Calculated properties

r2SCAN meta-GGA gives SmNbO4 (P21/c) a compression modulus of 143 GPa.
r2SCAN meta-GGA predicts that Cr4ZnB4 (Immm, #71) has a compression modulus of 207 GPa.
r2SCAN meta-GGA gives Ba6ZnSn3Nb2O18 (I4/mmm) a compression modulus of 149 GPa.
r2SCAN meta-GGA predicts that Li2Ge2O5 (P4/nmm, #129) has a compression modulus of 115 GPa.
r2SCAN meta-GGA predicts that SrLaNi4P4 (Cmmm, #65) has a compression modulus of 94 GPa.
r2SCAN meta-GGA predicts that LiLuF4 (I41/a, #88) has a compression modulus of 93 GPa. Measurements on LiLuF4 (I41/a) find a bulk modulus of 85 GPa (scheelite, 298 K, Birch-Murnaghan fit, synchrotron powder XRD).
r2SCAN meta-GGA predicts that Ni4AlB4 (Immm, #71) has a compression modulus of 233 GPa.
r2SCAN meta-GGA predicts that hexagonal ErInO3 has a compression modulus of 166 GPa.
r2SCAN meta-GGA predicts that MgZn3O4 (Pm-3m, #221) has a compression modulus of 186 GPa.
r2SCAN meta-GGA predicts that ilmenite-type LiAsO3 has a compression modulus of 105 GPa.
r2SCAN meta-GGA gives IrCuSnSb (P3m1, #156) a compression modulus of 114 GPa.
r2SCAN meta-GGA gives CaSn (P4/mmm, #123) a compression modulus of 44 GPa.
r2SCAN meta-GGA predicts that La3CuGe2 (Pnma, #62) has a compression modulus of 60 GPa.
GGA-PBEsol gives MgRh4Al3 (Im-3m) a compression modulus of 194 GPa.
r2SCAN meta-GGA predicts that alpha-BiB3O6 has a compression modulus of 52 GPa. Experimentally, BiB3O6 (C2) has a bulk modulus of 38 GPa (high-pressure powder XRD).
r2SCAN+rVV10 gives AuAlS2 (R-3m, #166) a compression modulus of 91 GPa.